Boltzmann equation in r2SCAN+rVV10 predicts that CdZn2Se3 [Imm2] (temperature: 300) has a mean lattice thermal conductivity in r2SCAN with dispersion forces at 300 K of 7.23 W/(m K), a lattice thermal conductivity in its worst direction at 300 K by the Boltzmann equation in r2SCAN of 6.78 W/(m K), a ratio of the best direction's lattice thermal conductivity to the worst's at 300 K by the Boltzmann equation in r2SCAN of 1.18, a mean width of the phonons, as a share of their frequency, at 300 K by the Boltzmann equation in r2SCAN of 1.61 % and a share of the lattice thermal conductivity that is tunnelling between modes at 300 K by the Boltzmann equation in r2SCAN of 1.43 %.

hybrid DFT (HSE06) predicts that CuScSe2 [R3m] has a lattice thermal conductivity along a at 300 K by the Boltzmann equation in HSE06 of 2.65 W/(m K), a lattice thermal conductivity along b at 300 K by the Boltzmann equation in HSE06 of 2.65 W/(m K), a lattice thermal conductivity along c at 300 K by the Boltzmann equation in HSE06 of 1.93 W/(m K), a free path beyond which half of the heat is carried at 300 K by the Boltzmann equation in HSE06 of 39.7 nm, a mean lattice thermal conductivity with one isotope of each element at 300 K by the Boltzmann equation in HSE06 of 2.41 W/(m K) and a share of the heat-carrying phonons' scattering that is by four-phonon collisions at 300 K by the Boltzmann equation in HSE06 of 12.2 %.

Boltzmann equation in the hybrid HSE06 predicts that MnO6Pd3 [Cmmm] (temperature: 300) (remark: without scattering by spins) has a mean lattice thermal conductivity at 300 K by the Boltzmann equation in HSE06 of 25.36 W/(m K), a lattice thermal conductivity in its worst direction at 300 K by the Boltzmann equation in HSE06 of 19.02 W/(m K) and a ratio of the best direction's lattice thermal conductivity to the worst's at 300 K by the Boltzmann equation in HSE06 of 1.67.

AMSET without the carriers' screening of phonons (r2SCAN's bands fitted to HSE06's, with spin-orbit coupling) predicts that Ba3TaAs3O [Pnma] has a share of polar phonons in the pure crystal's scattering of holes at 600 K of 97 %, a ratio of the best axis's peak power factor with holes at 600 K by AMSET to the worst axis's at that doping of 14.6, a peak power factor with holes at 600 K by AMSET along the best axis of 3.1 μW/(cm K²), a conductivity with 10¹⁹ holes per cm³ at 600 K by AMSET of 7 S/cm and a mobility with 10¹⁹ holes per cm³ at 600 K by AMSET of 5 cm²/(V s).

r2SCAN+rVV10 gives B20 GeRu a calculated band gap of 0.19 eV. Experiment gives it a band gap of 0.15 eV (B20 cubic, ceramic, electrical resistivity).

isotropic Eliashberg theory in r2SCAN gives La4N3F [Cmmm] a superconducting temperature by isotropic Eliashberg theory of 1.5 K.

r2SCAN's bands fitted to HSE06's (with spin-orbit coupling) predicts that Ca3Se4Sn [P4/mmm] has a band gap of the bands used, in HSE06 with spin-orbit coupling of 0.68 eV.

hybrid DFT (HSE06) gives Ag4Mo5O17 [P-1] a net moment of 0.00 μB/atom.

Boltzmann equation in r2SCAN predicts that Ba3Mo2O9 [R-3c] has a share of the lattice thermal conductivity that is tunnelling between modes at 300 K by the Boltzmann equation in r2SCAN of 38.68 %, a ratio of the lattice thermal conductivity in r2SCAN at 300 K in the best direction to that in the worst of 1.28, a lattice thermal conductivity in r2SCAN at 300 K in the worst direction of 1.08 W/(m K), a mean width of the phonons, as a share of their frequency, in r2SCAN at 300 K of 6.7 % and a mean lattice thermal conductivity at 300 K by the Boltzmann equation in r2SCAN of 1.18 W/(m K).

r2SCAN, Reuss's bound at 300 K predicts that Hf3Si4Zr2 [P41212] has a Reuss bulk modulus at 300 K by r2SCAN of 144.2 GPa.

DFT (r2SCAN) gives the (010) surface plane of MoNb2Ti3 [P21/m] a work function of 4.50 eV.

r2SCAN+U gives gamma-trititanium pentaoxide a density of 4.26 g/cm³ and an energy above competing phases of 14 meV/atom. Experiment gives it a density of 4.35 g/cm³ (γ, monoclinic, X-ray density).

r2SCAN with the gap of HSE06, with independent particles gives Mg3ZnTe4 [P-43m] a highest principal long-wave refractive index of 2.36 and an energy of the single oscillator that stands for its dispersion of 5.6 eV.

DFT (r2SCAN) predicts that MgS2Zn [P-4m2] has a calculated Kane energy of the transition across the least direct gap of 10.14 eV.

DFT (r2SCAN) predicts that As2TiZr [P63mc] has an energy of formation of -1.19 eV/atom.

perturbation theory (r2SCAN) gives K2Te3Zr [P21/c] an electronic permittivity, as AMSET was given it of 10.3.

hybrid DFT (HSE06) gives Al4BaF4O16Sr11 [P422] a calculated band gap of 6.08 eV.

strained cells' levels (r2SCAN, without spin-orbit coupling) predicts that sanmartinite (zinc tungsten oxide) has an electrons' deformation potential of 1.1 eV.

DFT (r2SCAN) gives GaLaZn [C2/m] a net moment of 0.00 μB/atom.

DFT (r2SCAN) predicts that Co3Mn [Pmmn] has a volume of 11.6 Å³/atom.

DFT (r2SCAN) gives the (112) surface plane of Ga3PtSc4 [Pmm2] a surface energy of 1.39 J/m2.

G0W0@r2SCAN gives hexagonal Ge2Sb2Te5 [P-3m1] a narrowing of the bands at the Fermi level by G0W0 from r2SCAN of -5 %, an occupied bandwidth by G0W0 from r2SCAN of 10.35 eV and a quasiparticle weight Z at the Fermi level by G0W0 from r2SCAN of 0.744.

DFT (r2SCAN) gives the (31-1) surface plane of SSc3Se3 [Cm] a surface energy of 0.49 J/m2.

hybrid DFT (HSE06) predicts that Sr3Al2O6 (tristrontium aluminate) [C2/c] (remark: without LO-TO splitting) has a top optical phonon of 833 cm-1.